Task: estimate the PBEsol result for LiFeS2O8 (C2/m, monoclinic) (-1.5% biaxial strain parallel to (100)).
Answer: largest local magnetic moment (spin contribution) 3.797 Bohr magnetons, E(ε) − E(0) 1.869 meV per atom and average in-plane stress (σ_xx + σ_yy)/2 (tensile > 0) -1.689 GPa
Experiment gives unstrained LiFeS2O8 (P21/c) an ordered moment of 4.33 μB (for Fe, 1.85 K, neutron powder diffraction).

Task: estimate the WC result for Ag2F3 (R-3c).
Answer: V/N 15.3 Å³/atom

Q: What does r²SCAN+rVV10 give for Sr2SnGeF8 (P4mm, tetragonal)?
A: The effective mass of electrons is 0.71 m0.

Q: What does LDA give for a two-dimensional (2D) nanosheet of V3S2Se4 (in the Sn3S2Se4 lattice)?
A: The density of electronic states g(E) within roughly 0.2 eV on either side of the Fermi level is 0.882 states/eV per atom, the DOS spin polarization near E_F is 65.65 % and the largest local magnetic moment (spin contribution) is 1.425 Bohr magnetons.

Q: What does PBE give for ScAlN2 (C2)?
A: The enthalpy of formation is -1.43 eV atom⁻¹.

Q: What does AM05 give for a sheet of ScSbTe3?
A: The calculated minimum direct band gap is 1.082 eV.

Task: estimate the rev-vdW-DF2 result for ordered W0.5Mo0.5Te2 (P-6m2, hexagonal).
Answer: V/N 25.4 Å³/atom

Task: estimate the rigid-ion Morse (force field) result for Zn4GeSiO8 (P3m1).
Answer: V/N 10.7 Å³/atom